DFT results

formula; space group; case; functional; remark; result; expt.
alpha-stannous oxide; No. 129; neutral tin-site vacancy, (001)-oriented, in-plane biaxial strain of -0.75%, supercell size 32 atoms; r2SCAN meta-GGA; -; N(E) within ~0.4 eV of EF 0.102 states/eV per atom; -
NbSiC2; No. 160; neutral silicon-site vacancy, 28-atom simulation cell, with respect to the elemental phases; MACE-MPA-0 (machine-learned potential); doubtful: it relaxed to a cell whose proportions differ from the given one's by over 8%; E_form 4.7 eV; -
W6Ta; No. 12; (0 0 1) face, 7.0 Å slab; GGA-PBEsol; -; "mean distance to the closest neighbouring atom 2.620 angstrom; film thickness t from the outermost nuclear positions 5.611 angstrom; closest atom–atom distance 2.590 angstrom"; -
MgZnO2; P-4m2; Al substituting for Zn, 1 in 8; PBE+D3(BJ)+U; -; "calculated largest Eg near the Fermi energy 2.208 eV; calculated HOMO-LUMO gap 0.000 eV"; MgZnO2 (alloy, P63mc): band gap = 4.5 eV (film)
Ag2Li2NaF5; No. 44; -; GGA-PBE; doubtful: the cell and its end members may not have kept one structure; energy relative to the composition-weighted average of Na3Ag2F5 and Li3Ag2F5 in their Immm forms 23.89 meV atom⁻¹; -
HgCd3Te4; No. 215; -; GGA-PBEsol; -; "hole eff. mass (directional harmonic avg.) 0.074 m₀; frequency of the highest optical mode at Γ in the computed cell 148.7 cm⁻¹; energy relative to the composition-weighted average of CdTe and HgTe in their F-43m forms 2.745 meV atom⁻¹"; -
CoF2; P42/mnm; In substituting for Co, under -1.6% of biaxial strain in the (001) plane, 1 in 8; r2SCAN meta-GGA; -; "total spin moment per cell 20 Bohr magnetons; maximum site-projected spin moment 2.552 Bohr magnetons"; -
Al3In2As4Sb; No. 160; (11-20) face, 6.4 Å slab; GGA-PBE; -; surface energy γ 0.5 J m-2; -
C54 TiSi2; Fddd; (100) surface, 7.1 Å film; GGA-PBEsol; -; E_vac − EF 4.0 eV; TiSi2 (Fddd): work function = 3.95 eV
elemental silicon clathrate VIII; -; -; HSE06@PBE; -; "calculated largest Eg near the Fermi energy 1.964 eV; calculated HOMO-LUMO gap 1.964 eV"; Si (Fd-3m): band gap = 1.09 eV (300 K, thermal gap)
Cu4Au; No. 166; -; MACE-MPA-0 (machine-learned potential); -; mean atomic volume 14 A^3/atom; -
ZrPtSSe3; P3m1; neutral S-on-Se antisite (site 2 of 3), 24-atom cell, from the pure elements; PET-OMat-S (machine-learned potential); doubtful: it includes the strain energy of another functional's geometry; E_form -0.4 eV; -
CoNi4Al2Si3; Amm2; -; DFT-LDA; -; N(E) within ~0.4 eV of EF 0.391 states/eV per atom; -
PbSn2SeTe2; No. 156; -; PET-OMat-S (machine-learned potential); -; enthalpy of formation -0.4 eV/atom; -
MnMo; No. 65; (1 0 0) face, 7.8 Å slab; GGA-PBE; -; calculated bandgap energy 0.0 eV; -
B2 AlPd; -; (1 1 0) face, 8.7 Å slab; GGA-PBEsol; -; N(E) within ~0.2 eV of EF 0.399 states/eV per atom; -
Al3Ga2InAs6; No. 6; lead atom occupying a gallium lattice site (site 1 of 2), 1 in every 4 substituted; GGA-PBEsol; doubtful; substitution energy 1.5 eV; -
In2SbAs; No. 115; -; RPBE+D3; -; mean atomic volume 33 A^3/atom; -
LiCo3Fe3Ge4; R3m; -; PET-OMat-S (machine-learned potential); -; enthalpy of formation -0.2 eV/atom; -
rutile-type ZrO2; P42/mnm; N substituting for O, 1 in 16; r2SCAN meta-GGA; -; "lattice constant a 4.886 angstrom; unit-cell edge length c 3.264 angstrom; ⟨d⟩ from the doped site to its 3 NNs 2.170 angstrom; relative change in volume per atom 0.933 %"; -
V2HfC3; No. 71; -; PET-OMat-S (machine-learned potential); -; bulk elastic modulus 265 GPa; -
Li; Fm-3m; -; DFT-LDA; -; "N(E) within ~0.4 eV of EF 0.506 states/eV per atom; VRH shear modulus G 6.05 GPa; E_Hill 16.02 GPa; elastic stiffness coefficient c11 17.82 GPa; elastic stiffness coefficient c12 13.67 GPa; elastic stiffness coefficient c44 11.94 GPa"; "Li (bcc, Im-3m): Young's modulus = 11.5 GPa; Li (phase not stated): shear modulus = 4.2 GPa (83 K, low reliability)"
HfNbC2; P4/mmm; (110) surface, 9.1 Å film; DFT-LDA; doubtful: it includes the strain energy of another functional's geometry; surface energy γ 1.9 J m-2; -
LaRbCl4; No. 166; (11-20) face, 7.6 Å slab; PBE0@PBE; -; valence band maximum below the vacuum level 8.5 eV; -